Simulation summary

Sc4Y3Te (space group No. 65) by TM → electronic density of states near the Fermi level (within about 0.2 eV) 1.560 states/eV per atom
Bi2Ge3O9 (space group No. 176), +0.5% biaxial strain parallel to (0001) by HSE06 → theoretical min. direct gap 4.504 eV
TaW2Ti4Mo2 (space group No. 12) by PBEsol → V/N 16 Å^3/atom
TiSn2S3Se3 (space group No. 146) by MS-PBEl (remark: doubtful: the gap is so narrow that the bands may be inverted) → hole effective mass (harmonic mean over directions) 0.377 m_e
NbPd6Cu (space group No. 38) by r2SCAN → a-axis length 7.741 Å, unit cell dimension b 5.526 Å, c-axis lattice parameter 16.56 Å, density ρ 11.18 g/cc, mean NN distance 2.712 Å, shortest Pd–neighbor distance in the first coordination shell 2.669 Å
NbTa2Fe3 (space group No. 123) by mBEEF → magnetic moment 0.5 μ_B/atom
thortveitite-type In2Si2O7, -3% biaxial strain parallel to (010) by PBEsol → E(ε) − E(0) 16.92 meV atom⁻¹, mean in-plane stress σ_∥ (positive = tensile) -7.201 GPa
Mg2ZnBN3 (space group No. 194) by HSE06 → theoretical energy band gap 2.1 eV
BiBr2I (space group C2/m) by vdW-DF → V/N 43 Å^3/atom
InCuS (space group No. 166) by N12 (remark: doubtful: the k-mesh, or the interpolation on it, may be too coarse) → electronic density of states near the Fermi level (within about 0.4 eV) 0.346 states/eV per atom
Al2Te2S3 (space group No. 12) by HSE06+D3 (remark: doubtful) → hole effective mass (harmonic mean over directions) 0.239 m_e
perovskite CdTiO3 (space group No. 62) by r2SCAN → density ρ 6.255 g/cc, mean NN distance 2.028 Å, a-axis length 5.438 Å, unit cell dimension b 7.641 Å, c-axis lattice parameter 5.322 Å, mean distance between the cadmium site and the 4 closest atoms 2.308 Å; vs expt.: density 6.5 g/cm³ (orthorhombic, 298 K), a = 5.422, b = 7.62, c = 5.307 Å (295 K, neutron powder diffraction, on the paper's own axes)
Cd3Be5S4Se4 (space group No. 156), pressurized to 12 GPa by HSE06 → a-axis length 3.559 Å, c-axis lattice parameter 24.91 Å, density ρ 5.023 g/cc, mean NN distance 2.171 Å, shortest Be–neighbor distance in the first coordination shell 1.993 Å, maximum first-shell Be–neighbour separation r_max 2.171 Å
rhombohedral Gd6UO12 by PBEsol (remark: doubtful) → hole effective mass (harmonic mean over directions) 2.179 m_e
SrAgAl3Ga3 (space group No. 99), -0.5% biaxial strain parallel to (100) by HSE06 → theoretical energy band gap 0.0 eV
Pb5S3SeTe (space group No. 160) by PBEsol → V/N 28 Å^3/atom
Al2Ga6P2Sb5As (space group No. 8) by M06-SX → theoretical min. direct gap 0.608 eV
CeY3Rh4P4 (space group No. 5), +1% biaxial strain parallel to (001) by r2SCAN (remark: doubtful: the average over energy may be far from the value at the Fermi level itself, and can even change the other way) → electronic density of states near the Fermi level (within about 0.4 eV) 0.862 states/eV per atom
MnGaGe (space group No. 129), +1.2% biaxial strain parallel to (001) by WC → magnetic moment 0.6 μ_B/atom; vs expt.: unstrained MnGaGe (P4/nmm): saturation moment per atom 0.5533 μB (4.2 K, saturation magnetization)
Ti2SbBi (space group R-3m) by r2SCAN → density ρ 7.795 g/cc, mean NN distance 2.790 Å, a-axis length 3.994 Å, c-axis lattice parameter 19.73 Å, mean distance between the titanium site and the 6 closest atoms 2.835 Å
AgIn3Sb3 (space group No. 107) by PBEsol → a-axis length 3.238 Å, c-axis lattice parameter 32.78 Å, density ρ 7.901 g/cc, mean NN distance 3.126 Å, shortest Ag–neighbor distance in the first coordination shell 2.966 Å, maximum first-shell Ag–neighbour separation r_max 3.238 Å
CrRu5 (space group No. 65) by PBEsol → formation energy per atom 0.1 eV/atom
Ta3Os (space group No. 223) by r2SCAN → bulk modulus B_0 264 GPa
ScAl4N5 (space group No. 71), -3.6% biaxial strain parallel to (001) by LDA → electron band mass 0.46 m_e